Simulation summary

crystal; symmetry; system; functional; result; experimental value
trigonal CuIr2; P-3m1; -; LDA; "density of states within about 0.2 eV of the Fermi level 0.717 states/eV per atom; mean Fermi velocity 5.719 10⁵ m/s; Drude plasma energy (mean over directions) 7.520 eV; Drude plasma energy (in the basal plane) 7.696 eV; Drude plasma energy (along c) 7.157 eV; resistivity times mean free path, ρλ (mean over directions) 5.910 10⁻¹⁶ Ω m²"; -
rhombohedral Pd3SnSe5; R3; -; SOGGA; density of states within about 0.2 eV of the Fermi level 0.371 states/eV per atom; -
CoPt3Al4; R3; at 3 GPa; LDA; density of states within about 0.2 eV of the Fermi level 0.597 states/eV per atom; -
tetragonal NbCu3; I4/mmm; -; r2SCAN; "density of states within about 0.2 eV of the Fermi level 0.358 states/eV per atom; mean Fermi velocity 4.214 10⁵ m/s; shear modulus (Hill average) 53.71 GPa; Young's modulus (Hill average) 146.3 GPa; elastic constant C11 284.4 GPa; elastic constant C12 81.07 GPa"; -
Co2FeAl; Fm-3m; +1.5% uniaxial strain along [111], other dimensions held; r2SCAN; "density of states within about 0.2 eV of the Fermi level 0.316 states/eV per atom; mean Fermi velocity 5.500 10⁵ m/s; spin polarisation near the Fermi level 18.97 %; largest spin moment on one atom 2.957 μB; energy relative to the unstrained cell 3.155 meV/atom; uniaxial stress, positive in tension 5.779 GPa"; CoFe0.5Al0.5 (Pm-3m): ordered moment 2.68 μB (film, 10 nm, for Fe, 300 K, XMCD sum rules)
trigonal Sn2Te3; P-3m1; -; r²SCAN+rVV10; density of states within about 0.2 eV of the Fermi level 0.430 states/eV per atom; -
tetragonal Ti3WRu4; P4/mmm; -; EV93; density of states within about 0.2 eV of the Fermi level 0.570 states/eV per atom; -
MnRh2Ga; Fm-3m; -; PBEsol+SOC; "density of states within about 0.2 eV of the Fermi level 0.627 states/eV per atom; largest spin moment on one atom 3.414 μB; largest orbital moment on one atom, in size 0.033 μB"; -